DFT (PBE) run on rhombohedral GeTe (11-20) surface, d_slab = 16.9 Å finished: calculated smallest direct gap = 0.734 eV
DFT (PBE) run on GeTiO4 (1 0 0) surface (space group Cmmm), d_slab = 16.2 Å finished: mean distance to the nearest neighbour = 1.887 Å, distance between the film's outermost nuclei = 15.47 Å, shortest distance between two atoms = 1.817 Å
DFT (PBEsol) run on AuCuSn2 (space group Pnnm) finished: lattice constant a = 5.248 Å, lattice constant b = 7.262 Å, lattice constant c = 4.307 Å, density = 10.08 g/cm³, mean distance to the nearest neighbour = 2.675 Å, shortest distance between two atoms = 2.624 Å
PBE+D3(BJ) run on As2Se3 (space group R-3m), nanosheet, 1 ML finished: energy of formation = -0.06 eV per atom
PBE+D3(BJ) run on InSbTe3 (space group R3m), sheet, 1 layer finished: energy of formation = -0.10 eV per atom
DFT (PBE) run on InAlAsP (space group Pmn2_1) finished: highest zone-centre vibration of the computed cell = 405.1 cm⁻¹
MACE-MPA-0+D3(BJ) (machine-learned potential) run on HfSnSi2O8 (space group Immm) finished: shear modulus (Hill average) = 130.8 GPa, Young's modulus (Hill average) = 331.3 GPa, highest zone-centre vibration of the computed cell = 864.2 cm⁻¹, Poisson's ratio (Hill average) = 0.266, longitudinal speed of sound in a polycrystal = 7.871 km/s, transverse speed of sound in a polycrystal = 4.444 km/s
r2SCAN+D3(BJ) run on Th4O4SeS3 (space group I4mm) (remark: doubtful: it includes the strain energy of another functional's geometry) finished: energy of formation = -3.39 eV per atom
SevenNet-0 (machine-learned potential) run on MoFe2B4 (space group Immm), (001) surface, 6.3 Å film finished: surface energy = 2.56 J/m²
DFT (PBEsol) run on Mg3CdO4 (space group Pm-3m), neutral magnesium-on-cadmium antisite defect (Mg_{Cd}), relative to the pure elements, supercell of 32 atoms (remark: doubtful) finished: defect formation energy = -4.54 eV
DFT (PBEsol) run on Cd5S3SeTe (space group R3m) finished: volume = 27.1 Å³ per atom
PET-OMat-S (machine-learned potential) run on In2SbBi, Ge substituting for Bi (site 2 of 3) in a sheet, 1 in 6 finished: substitution energy = 0.62 eV
r2SCAN meta-GGA run on Ta3NbN4O4 (space group Cm), neutral Ta interstitial, 36-atom cell finished: net spin moment of the cell = 1 μB, largest spin moment on one atom = 0.197 μB
PET-OMAD-S (machine-learned potential) run on InGaAl2N4 (1 0 0) surface (space group I-4), d_slab = 6.8 Å finished: surface energy = 2.53 J/m²
SCAN run on NaCuZn2H6 (space group Fm-3m) finished: energy of formation = 0.29 eV per atom
MACE-MPA-0 (machine-learned potential) run on Ge5SiN8 (space group F-43m) finished: shear modulus (Hill average) = 165.5 GPa, Young's modulus (Hill average) = 393.6 GPa, elastic constant C11 = 359.5 GPa, elastic constant C12 = 136.8 GPa, elastic constant C44 = 215.9 GPa
DFT (PBE) run on Pd4Se (0 0 1) surface (space group P-42_1c), d_slab = 5.6 Å finished: work function = 4.87 eV
r2SCAN meta-GGA run on CuAl (11-20) surface (space group R-3m), d_slab = 4.1 Å finished: mean distance to the nearest neighbour = 2.542 Å, distance between the film's outermost nuclei = 2.837 Å, shortest distance between two atoms = 2.480 Å
PET-MAD-S 1.6 (machine-learned potential) run on InAl3Ga2N6 (space group Pm) finished: energy of formation = -1.02 eV per atom
PBE+D3(BJ) run on W3MoSe4S4 (space group Pm) finished: energy of formation = -0.79 eV per atom
DFT (PBEsol) run on AlBN2 (space group Cm), (010) surface, 4.0 Å film finished: electron affinity = 3.77 eV
DFT (PBEsol) run on K4ZnCSe (11-20) surface (space group R3m), d_slab = 13.8 Å (remark: doubtful: it includes the strain energy of another functional's geometry) finished: surface energy = 0.37 J/m²
DFT (PBEsol) run on Cu2Al3 (0001) surface (space group P-3m1), d_slab = 5.0 Å (remark: doubtful) finished: density of states within about 0.2 eV of the Fermi level = 0.429 states/eV per atom
DFT (PBEsol) run on GaAlAs2 (space group Cm), neutral arsenic-site vacancy (V_{As}) (site 1 of 8), relative to the pure elements, supercell of 32 atoms finished: defect formation energy = 3.14 eV
r2SCAN meta-GGA run on body-centered cubic Au (1 1 0) surface, d_slab = 4.6 Å finished: density of states within about 0.2 eV of the Fermi level = 0.296 states/eV per atom
r2SCAN meta-GGA run on MoSeTe (space group Cm), sheet, 2 layers (remark: doubtful) finished: ionization potential = 5.00 eV
LAK run on zinc-blende TiC (1 1 0) surface, d_slab = 5.0 Å finished: electron affinity = 3.47 eV
DFT (PBE) run on LaPtIn (space group P-62m) finished: lattice constant a = 7.763 Å, lattice constant c = 4.198 Å, density = 10.20 g/cm³, mean distance to the nearest neighbour = 2.975 Å, shortest distance between two atoms = 2.843 Å [experimental value: a = 7.699, c = 4.133 Å (hexagonal ZrNiAl-type, 300 K, powder XRD)]
DFT (PBE) run on fcc Cu (1 1 0) surface, d_slab = 5.0 Å finished: work function = 4.47 eV [experimental value: work function = 4.7 eV (fcc, (110) face)]
DFT (PBE) run on Ga5P2As2Sb (11-20) surface (space group R3m), d_slab = 8.1 Å finished: electron affinity = 3.95 eV
Vashishta (force field) run on alpha-quartz SiO2 (0001) surface, d_slab = 5.5 Å finished: surface energy = 0.36 J/m² [experimental value: SiO2 (quartz, P3121): mean surface energy = 0.78 J/m² (powder)]
DFT (PBE) run on 1T-PtSe2, nanosheet, 1 ML finished: electron affinity = 4.16 eV